Simulation summary

TiV2NbO8 (Pm) (-2% biaxial strain in the (010) plane) was studied in DFT (PBEsol), where its maximum distance from V to its first-shell neighbors equals 1.993 angstrom and its out-of-plane strain normal to (010) equals 1.199 %.
Within DFT (PBEsol), tetragonal Au1 Si3 Sr1 (I4mm, tetragonal) (+1.5% (001) biaxial strain) is found to have an out-of-plane strain normal to (001) of -1.366 %.
orthorhombic Co3 Ru3 Ta2 (Pmmm, orthorhombic) was studied in PBE+rVV10L, where its mean atomic volume equals 13.3 Å³ per atom.
orthorhombic O3 Pb1 Sn1 (Amm2, orthorhombic) was studied in DFT (LDA), where its theoretical direct gap E_g,dir equals 1.660 eV. Experimentally, O3 Pb1 Sn1 (Fd-3m) has a band gap of 2.8 eV (powder, UV-vis diffuse reflectance).
orthorhombic O6 Pb1 Sr1 Ti2 (Pmm2, orthorhombic) was studied in DFT (PBEsol), where its softest optical mode frequency at q = 0 (negative if unstable) equals 61.71 1/cm, its average ε_∞ equals 6.615 and its zero-frequency electronic refractive index (directional average) equals 2.572. Experiment gives Pb0.5Sr0.5TiO3 (alloy) a refractive index of 2.27 (film, at 532 nm).
Within r2SCAN+D4, monoclinic Ga1 N1 P1 Sb1 (Pm, monoclinic) (uniaxial strain ε = +1.5% along [001]) is found to have a near-Fermi-level density of states (DOS, window half-width ≈ 0.2 eV) of 0.093 states/eV per atom.
Within MS2, monoclinic Bi2 Hf4 Li1 Na1 O12 (Pm, monoclinic) (remark: doubtful: it includes the strain energy of another functional's geometry) is found to have a formation enthalpy of -2.66 eV atom⁻¹.
Within CHGNet 0.3.0 (machine-learned potential), trigonal As2 Be2 Mg1 (P-3m1, trigonal) is found to have a stiffness matrix element C44 of 4.61 GPa, a ν_VRH of 0.430, a longitudinal wave speed c_L in a polycrystal of 5.103 km s⁻¹, a shear sound speed (polycrystalline) of 1.791 km s⁻¹ and a Θ_D (elastic) of 239.5 K.
Within r2SCAN+D3(BJ), monoclinic Ge2 O8 Si1 Sn1 (C2/m, monoclinic) is found to have a theoretical E_g of 2.97 eV.
Within HSEsol, an isolated sheet of S3 Se1 W2 (remark: doubtful) is found to have an ionisation energy of 5.78 eV.
Within DFT (LDA), an isolated sheet of As1 Br1 Zr1 (uniaxial strain of +2.4% in the sheet plane, transverse to the shortest primitive vector) is found to have a theoretical E_g of 1.54 eV.
orthorhombic Mo3 S8 W1 (Pmm2, orthorhombic) was studied in GFN1-xTB (tight binding) (remark: doubtful: it relaxed to a cell whose proportions differ from the given one's by over 8%), where its m_e* equals 0.83 m0.
hexagonal In1 S1 (P-6m2, hexagonal) (+1.5% (0001) biaxial strain) was studied in PBE+D3(BJ), where its softest optical mode frequency at q = 0 (negative if unstable) equals 24.47 1/cm.
Within revPBE, FeCr2CSn (P4/mmm) is found to have a near-Fermi-level density of states (DOS, window half-width ≈ 0.2 eV) of 0.819 states/eV per atom, a spin polarization near the Fermi level of -41.12 % and a maximum spin magnetic moment on a single atom of 1.624 μB.
Within DFT (PBE), trigonal Fe1 Mn1 Se2 (P-3m1, trigonal) is found to have a theoretical E_g of 0.00 eV.
Within DFT (PBE), cubic In2 Mg1 S4 (Fd-3m, cubic) (remark: doubtful: it includes the strain energy of another functional's geometry) is found to have a formation enthalpy of -0.83 eV atom⁻¹.
Within SevenNet-0 (machine-learned potential), rhombohedral Al1 In1 S3 (R3c, rhombohedral) is found to have a mean atomic volume of 19.8 Å³ per atom.
tetragonal O2 Sn1 Zn1 (P4mm, tetragonal) (pressure: 1 GPa) was studied in r2SCAN+D3(BJ), where its mean atomic volume equals 16.1 Å³ per atom.
orthorhombic Cu1 Rh1 (Cmmm, orthorhombic) (pressure: 3 GPa) was studied in PET-MAD-S 1.6 (machine-learned potential), where its mean atomic volume equals 12.7 Å³ per atom.
trigonal S1 Se1 Zr1 (P3m1, trigonal) was studied in GW (G0W0@PBE), where its theoretical E_g equals 1.22 eV. Experimentally, S1 Se1 Zr1 (alloy, P-3m1) has a band gap of 1.32 eV (optical absorption).
Within DFT (PBEsol), HfCo4Al8 (I4/mmm) is found to have an a of 8.360 angstrom, a cell length c of 5.016 angstrom, a ρ_calc of 5.968 g/cm3 and an avg. NN distance r_NN of 2.506 angstrom.
Within DFT (PBEsol), FeB-type YNi (+1.6% biaxial (001) strain at constant perpendicular cell length) is found to have a theoretical E_g of 0.00 eV.
orthorhombic Ge1 Si1 W1 (Cmcm, orthorhombic) (uniaxial strain ε = -1.6% along [100]) was studied in SCAN, where its mean atomic volume equals 13.9 Å³ per atom.
Within PET-MAD-S 1.6 (machine-learned potential), orthorhombic O4 Ti1 W1 (Cmmm, orthorhombic) is found to have a bulk elastic modulus of 242 GPa.